Computed values

At the GGA-PBE level, BaSrTi2O6 (space group R3m) shows a cell length a of 5.658 Å and a c of 13.95 Å.
According to GGA-PBE, GeS (space group R3m) (ε_biaxial = -3%, strain plane (0001)) has a cell length a of 3.684 Å.
At the GGA-PBE level, V2NbB2C (space group P-3m1) shows a DOS within ~0.4 eV of EF of 0.369 states/eV per atom and an alloy formation enthalpy from the P-3m1 parent compounds V2NbC3 and V2NbB3 of 8.777 meV/atom.
At the HSE03 level, tetragonal TlInSe2 shows a theoretical energy gap of 0.8 eV. Measurements on it find a band gap of 1.18 eV (300 K, optical absorption edge).
At the GGA-PBEsol level, a (111) film of CoSi2 (about 12 Å thick, with Ta for the outermost Si) shows a work function φ of 3.8 eV.
At the MACE-MPA-0 (machine-learned potential) level, the TiO (11-20) surface (space group P-6m2) (slab thickness = 5.6 Å) shows an E_surf of 1.4 J/m2.
According to GGA-PBEsol, a neutral Si-on-Ge antisite in Ge3Si3N8 (space group P-6) (28-atom cell) has a mean outward displacement of first-shell atoms from the defect site of -0.084 Å and a maximum host-atom displacement of 0.093 Å.
According to rSCAN, HfZr2SnO8 (space group P-1) (remark: doubtful: it includes the strain energy of another functional's geometry) has an alloy formation enthalpy from the C2/m parent compounds HfZr3O8 and HfSn3O8 of 12.50 meV/atom.
According to GGA-PBE, In2GaAl2As5 (space group R3m) has a lowest ω_opt(Γ) (< 0 if imaginary) of 34.83 cm-1.
At the LDA level, a 2D slab of HfSSe (space group P3m1) (1-layer slab) (remark: doubtful) shows an IP of 5.8 eV.
At the r²SCAN level, the ZrGeTe4 (110) surface (space group Cmc21) (slab thickness = 7.7 Å) (remark: doubtful: it includes the strain energy of another functional's geometry) shows an E_surf of 0.6 J/m2.
At the PET-OMAD-S (machine-learned potential) level, Mg5Au2Zn5 (space group Pm) shows a ΔEf of 0.0 eV/atom.